Calculated properties

| Compound | Space group | System | Functional | Remark | Result | experimental value |
|---|---|---|---|---|---|---|
| ZnBe₃Se₄ | P-43m, #215 | (110) in-plane biaxial strain of +0.5% | PBEsol on HSE06 bands + SOC | - | electron mobility at 300 K (mean over directions) 187.8 cm²/(V s); electron mobility at 300 K (in the strained plane, on average) 195.6 cm²/(V s); electron mobility at 300 K (normal to the strained plane) 172.2 cm²/(V s); hole mobility at 300 K (mean over directions) 119.5 cm²/(V s); hole mobility at 300 K (in the strained plane, on average) 97.09 cm²/(V s); hole mobility at 300 K (normal to the strained plane) 164.3 cm²/(V s) | - |
| SiS2 | P42/nmc | - | PBEsol on HSE06 bands + SOC | - | electron mobility at 300 K (mean over directions) 200.3 cm²/(V s); electron mobility at 300 K (in the basal plane) 261.0 cm²/(V s); electron mobility at 300 K (along c) 78.88 cm²/(V s); hole mobility at 300 K (mean over directions) 18.46 cm²/(V s); hole mobility at 300 K (in the basal plane) 27.68 cm²/(V s); hole mobility at 300 K (along c) 0.005 cm²/(V s) | - |
| CaSrS₂ | P4/mmm, #123 | (001) in-plane biaxial strain of +1.5% | PBEsol on HSE06 bands + SOC | - | electron mobility at 300 K (mean over directions) 46.71 cm²/(V s); electron mobility at 300 K (in the strained plane, on average) 48.41 cm²/(V s); electron mobility at 300 K (normal to the strained plane) 43.31 cm²/(V s) | - |
| MgCaSe₂ | R-3m, #166 | - | PBEsol on HSE06 bands + SOC | - | electron mobility at 300 K (mean over directions) 66.85 cm²/(V s); electron mobility at 300 K (in the basal plane) 66.13 cm²/(V s); electron mobility at 300 K (along c) 68.28 cm²/(V s); hole mobility at 300 K (mean over directions) 38.13 cm²/(V s); hole mobility at 300 K (in the basal plane) 27.00 cm²/(V s); hole mobility at 300 K (along c) 60.39 cm²/(V s) | - |
| Ca₂SeTe | P4/mmm, #123 | - | PBEsol on HSE06 bands + SOC | - | electron mobility at 300 K (mean over directions) 62.89 cm²/(V s); electron mobility at 300 K (in the basal plane) 73.86 cm²/(V s); electron mobility at 300 K (along c) 40.96 cm²/(V s); hole mobility at 300 K (mean over directions) 50.30 cm²/(V s); hole mobility at 300 K (in the basal plane) 57.17 cm²/(V s); hole mobility at 300 K (along c) 36.56 cm²/(V s) | - |
| AlBPSb | P3m1, #156 | - | PBEsol on HSE06 bands + SOC | - | electron mobility at 300 K (mean over directions) 695.3 cm²/(V s); electron mobility at 300 K (in the basal plane) 624.6 cm²/(V s); electron mobility at 300 K (along c) 836.6 cm²/(V s); electron mobility at 300 K (in the strained plane, on average) 624.6 cm²/(V s); electron mobility at 300 K (normal to the strained plane) 836.6 cm²/(V s); hole mobility at 300 K (mean over directions) 1257 cm²/(V s) | - |
| AlScYN₃ | P3m1, #156 | +0.8% axial strain in the [1-100] direction | PBEsol on HSE06 bands + SOC | - | electron mobility at 300 K (mean over directions) 510.1 cm²/(V s); electron mobility at 300 K (along the stress) 511.1 cm²/(V s); electron mobility at 300 K (across the stress, on average) 509.7 cm²/(V s); hole mobility at 300 K (mean over directions) 330.9 cm²/(V s); hole mobility at 300 K (along the stress) 229.4 cm²/(V s); hole mobility at 300 K (across the stress, on average) 381.6 cm²/(V s) | - |
| PtTiSi | F-43m, #216 | - | PBEsol on HSE06 bands + SOC | - | electron mobility at 300 K (mean over directions) 233.4 cm²/(V s); hole mobility at 300 K (mean over directions) 64.91 cm²/(V s) | - |
| BeNaAs | P-6m2, #187 | - | PBEsol on HSE06 bands + SOC | - | electron mobility at 300 K (mean over directions) 70.98 cm²/(V s); electron mobility at 300 K (in the basal plane) 78.29 cm²/(V s); electron mobility at 300 K (along c) 56.36 cm²/(V s); hole mobility at 300 K (mean over directions) 73.22 cm²/(V s); hole mobility at 300 K (in the basal plane) 67.58 cm²/(V s); hole mobility at 300 K (along c) 84.50 cm²/(V s) | - |
| YInAl2N4 | I-4 | - | PBEsol on HSE06 bands + SOC | - | electron mobility at 300 K (mean over directions) 485.4 cm²/(V s); electron mobility at 300 K (in the basal plane) 530.6 cm²/(V s); electron mobility at 300 K (along c) 395.0 cm²/(V s); electron mobility at 300 K (in the strained plane, on average) 530.6 cm²/(V s); electron mobility at 300 K (normal to the strained plane) 395.0 cm²/(V s) | - |
| HfBa₂S₂Te₂ | I4/mmm, #139 | - | PBEsol on HSE06 bands + SOC | - | electron mobility at 300 K (mean over directions) 53.48 cm²/(V s); electron mobility at 300 K (in the basal plane) 80.15 cm²/(V s); electron mobility at 300 K (along c) 0.123 cm²/(V s); hole mobility at 300 K (mean over directions) 82.49 cm²/(V s); hole mobility at 300 K (in the basal plane) 64.96 cm²/(V s); hole mobility at 300 K (along c) 117.6 cm²/(V s) | - |
| GeSi₇ | I-42m, #121 | - | PBEsol on HSE06 bands + SOC | doubtful | electron mobility at 300 K (mean over directions) 850.2 cm²/(V s); electron mobility at 300 K (in the basal plane) 653.6 cm²/(V s); electron mobility at 300 K (along c) 1244 cm²/(V s); electron mobility at 300 K (in the strained plane, on average) 653.6 cm²/(V s); electron mobility at 300 K (normal to the strained plane) 1244 cm²/(V s); hole mobility at 300 K (mean over directions) 758.1 cm²/(V s) | - |
| Ga₂BP₃ | P3m1, #156 | +1.2% axial strain in the [0001] direction | PBEsol on HSE06 bands + SOC | - | electron mobility at 300 K (mean over directions) 192.3 cm²/(V s); electron mobility at 300 K (along the stress) 200.3 cm²/(V s); electron mobility at 300 K (across the stress, on average) 188.4 cm²/(V s); hole mobility at 300 K (mean over directions) 464.3 cm²/(V s); hole mobility at 300 K (along the stress) 206.0 cm²/(V s); hole mobility at 300 K (across the stress, on average) 593.4 cm²/(V s) | - |
| Hf₂N₂S | P-3m1, #164 | at 4 gigapascals | PBEsol on HSE06 bands + SOC | - | electron mobility at 300 K (mean over directions) 166.7 cm²/(V s); electron mobility at 300 K (in the basal plane) 194.7 cm²/(V s); electron mobility at 300 K (along c) 110.6 cm²/(V s); hole mobility at 300 K (mean over directions) 185.6 cm²/(V s); hole mobility at 300 K (in the basal plane) 163.0 cm²/(V s); hole mobility at 300 K (along c) 230.8 cm²/(V s) | - |
| BiRhYLi | F-43m, #216 | - | PBEsol on HSE06 bands + SOC | doubtful | electron mobility at 300 K (mean over directions) 141.0 cm²/(V s) | - |
| SnPtS4 | P-3m1 | +4.5% uniaxial strain along [1-100] | PBEsol on HSE06 bands + SOC | - | electron mobility at 300 K (mean over directions) 115.6 cm²/(V s); electron mobility at 300 K (along the stress) 155.5 cm²/(V s); electron mobility at 300 K (across the stress, on average) 95.68 cm²/(V s); hole mobility at 300 K (mean over directions) 28.47 cm²/(V s); hole mobility at 300 K (along the stress) 17.64 cm²/(V s); hole mobility at 300 K (across the stress, on average) 33.89 cm²/(V s) | - |
| Al₂PAs | P-4m2, #115 | +2.4% axial strain in the [001] direction | PBEsol on HSE06 bands + SOC | - | electron mobility at 300 K (mean over directions) 621.6 cm²/(V s); electron mobility at 300 K (along the stress) 821.5 cm²/(V s); hole mobility at 300 K (mean over directions) 227.1 cm²/(V s); hole mobility at 300 K (along the stress) 182.4 cm²/(V s); hole mobility at 300 K (across the stress, on average) 249.5 cm²/(V s) | - |
| Ga4P3Sb | P-43m | - | PBEsol on HSE06 bands + SOC | - | electron mobility at 300 K (mean over directions) 1779 cm²/(V s); hole mobility at 300 K (mean over directions) 435.5 cm²/(V s) | - |
| wurtzite aluminium arsenide | - | -2.4% axial strain in the [0001] direction | PBEsol on HSE06 bands + SOC | - | electron mobility at 300 K (mean over directions) 316.0 cm²/(V s); electron mobility at 300 K (along the stress) 119.1 cm²/(V s); electron mobility at 300 K (across the stress, on average) 414.5 cm²/(V s); hole mobility at 300 K (mean over directions) 262.5 cm²/(V s) | unstrained AlAs (F-43m): electron mobility = 280 cm²/(V s) (300 K, Hall mobility, highest experimental value), hole mobility = 100 cm²/(V s) (300 K) |
| YN | P63/mmc | +3% shear strain between [1-100] and [11-20] | PBEsol on HSE06 bands + SOC | - | electron mobility at 300 K (mean over directions) 158.2 cm²/(V s); hole mobility at 300 K (mean over directions) 136.1 cm²/(V s) | YN (Fm-3m): electron mobility = 10.4 cm²/(V s) (film, 7.7e+19 carriers per cm³, 298 K, Hall mobility) |
| ZnMgO₂ | P-4m2, #115 | -2% axial strain in the [001] direction | PBEsol on HSE06 bands + SOC | - | electron mobility at 300 K (mean over directions) 217.0 cm²/(V s); electron mobility at 300 K (along the stress) 211.8 cm²/(V s); electron mobility at 300 K (across the stress, on average) 219.6 cm²/(V s) | - |
| SnS (stannous sulfide) | P3m1, #156 | - | PBEsol on HSE06 bands + SOC | - | electron mobility at 300 K (mean over directions) 102.2 cm²/(V s); electron mobility at 300 K (in the basal plane) 113.9 cm²/(V s); electron mobility at 300 K (along c) 78.85 cm²/(V s); hole mobility at 300 K (mean over directions) 58.81 cm²/(V s); hole mobility at 300 K (in the basal plane) 29.29 cm²/(V s); hole mobility at 300 K (along c) 117.8 cm²/(V s) | SnS (Pnma): electron mobility = 8.3 cm²/(V s) (polycrystal, n-type, grain-boundary scattering present), hole mobility = 15 cm²/(V s) (single crystal, 5e+18 carriers per cm³, along c, 300 K); SnS (orthorhombic, Pnma): electron mobility = 13 cm²/(V s), hole mobility = 90 cm²/(V s) (in the basal plane); SnS (orthorhombic, distorted NaCl, Pnma): hole mobility = 90 cm²/(V s) (300 K) |
| Pd₂CsH | Fd-3m, #227 | - | PBEsol on HSE06 bands + SOC | doubtful | electron mobility at 300 K (mean over directions) 23.96 cm²/(V s) | - |
| wurtzite cadmium(II) telluride | P6₃mc, #186 | (11-20) in-plane biaxial strain of +1.5% | PBEsol on HSE06 bands + SOC | - | electron mobility at 300 K (mean over directions) 1152 cm²/(V s); electron mobility at 300 K (in the strained plane, on average) 1171 cm²/(V s); electron mobility at 300 K (normal to the strained plane) 1114 cm²/(V s); hole mobility at 300 K (mean over directions) 105.7 cm²/(V s); hole mobility at 300 K (in the strained plane, on average) 71.94 cm²/(V s); hole mobility at 300 K (normal to the strained plane) 173.3 cm²/(V s) | CdTe (F-43m): hole mobility = 100 cm²/(V s) (300 K, undoped); unstrained CdTe (F-43m): electron mobility = 1050 cm²/(V s) (295 K) |
| Ge₃Si | P-4m2, #115 | at 8 gigapascals | PBEsol on HSE06 bands + SOC | doubtful | electron mobility at 300 K (mean over directions) 550.0 cm²/(V s); electron mobility at 300 K (in the basal plane) 458.7 cm²/(V s); electron mobility at 300 K (along c) 732.7 cm²/(V s); hole mobility at 300 K (mean over directions) 2036 cm²/(V s); hole mobility at 300 K (in the basal plane) 2047 cm²/(V s); hole mobility at 300 K (along c) 2014 cm²/(V s) | Si0.25Ge0.75 (alloy, Fd-3m): electron mobility = 370 cm²/(V s) (2.9e+16 carriers per cm³) |
| TaRuSb | F-43m | - | PBEsol on HSE06 bands + SOC | - | electron mobility at 300 K (mean over directions) 372.5 cm²/(V s); hole mobility at 300 K (mean over directions) 117.1 cm²/(V s) | - |
| AlGaN₂ | P4/nmm, #129 | at 5 gigapascals | PBEsol on HSE06 bands + SOC | - | electron mobility at 300 K (mean over directions) 556.7 cm²/(V s); electron mobility at 300 K (in the basal plane) 597.1 cm²/(V s); electron mobility at 300 K (along c) 475.7 cm²/(V s); hole mobility at 300 K (mean over directions) 147.2 cm²/(V s); hole mobility at 300 K (in the basal plane) 136.1 cm²/(V s); hole mobility at 300 K (along c) 169.3 cm²/(V s) | Al0.5Ga0.5N (alloy, P63mc): electron mobility = 74 cm²/(V s) (film, 4.4e+18 carriers per cm³, n-type, Si-In co-doped), electron mobility = 33.6 cm²/(V s) (film, doped, 1.4e+18 carriers per cm³, 295 K, Hall mobility, van der Pauw Hall effect); Al0.5Ga0.5N (alloy, wurtzite, P63mc): hole mobility = 2.7 cm²/(V s) (film, 2.2e+17 carriers per cm³, p-type, Mg-doped, on AlN/sapphire template) |
| rutile SnO2 | P42/mnm | +3% shear strain between [001] and [110] | PBEsol on HSE06 bands + SOC | - | electron mobility at 300 K (mean over directions) 372.8 cm²/(V s) | unstrained SnO2 (rutile, P42/mnm): electron mobility = 240 cm²/(V s) (single crystal, 300 K, Hall mobility) |
| AlN (aluminium nitride) | Fm-3m, #225 | (001) in-plane biaxial strain of +0.5% | PBEsol on HSE06 bands + SOC | - | electron mobility at 300 K (mean over directions) 755.4 cm²/(V s); electron mobility at 300 K (in the strained plane, on average) 836.6 cm²/(V s); electron mobility at 300 K (normal to the strained plane) 592.9 cm²/(V s); hole mobility at 300 K (mean over directions) 85.77 cm²/(V s); hole mobility at 300 K (in the strained plane, on average) 87.38 cm²/(V s); hole mobility at 300 K (normal to the strained plane) 82.54 cm²/(V s) | unstrained AlN (P63mc): electron mobility = 426 cm²/(V s); unstrained AlN (wurtzite, P63mc): hole mobility = 14 cm²/(V s) (highest value) |
| 2H-WSe2 | P63/mmc | +1% uniaxial strain along [11-20] | PBEsol on HSE06 bands + SOC | - | electron mobility at 300 K (mean over directions) 195.6 cm²/(V s); electron mobility at 300 K (along the stress) 191.0 cm²/(V s); hole mobility at 300 K (mean over directions) 493.4 cm²/(V s); hole mobility at 300 K (along the stress) 601.7 cm²/(V s); hole mobility at 300 K (across the stress, on average) 439.2 cm²/(V s) | WSe2 (P63/mmc): hole mobility = 80 cm²/(V s) (1e+16 carriers per cm³, 295 K, Hall mobility, Hall coefficient and conductivity); unstrained WSe2 (P63/mmc): electron mobility = 100 cm²/(V s) |
| AlGa₂InP₄ | P-42m, #111 | - | PBEsol on HSE06 bands + SOC | - | electron mobility at 300 K (mean over directions) 321.0 cm²/(V s); electron mobility at 300 K (in the basal plane) 353.0 cm²/(V s); electron mobility at 300 K (along c) 257.1 cm²/(V s); electron mobility at 300 K (in the strained plane, on average) 353.0 cm²/(V s); electron mobility at 300 K (normal to the strained plane) 257.1 cm²/(V s); hole mobility at 300 K (mean over directions) 165.4 cm²/(V s) | - |
| TiSiC₂ | R3m, #160 | +0.5% axial strain in the [0001] direction | PBEsol on HSE06 bands + SOC | doubtful | electron mobility at 300 K (mean over directions) 78.49 cm²/(V s); electron mobility at 300 K (along the stress) 65.65 cm²/(V s); electron mobility at 300 K (across the stress, on average) 84.91 cm²/(V s) | - |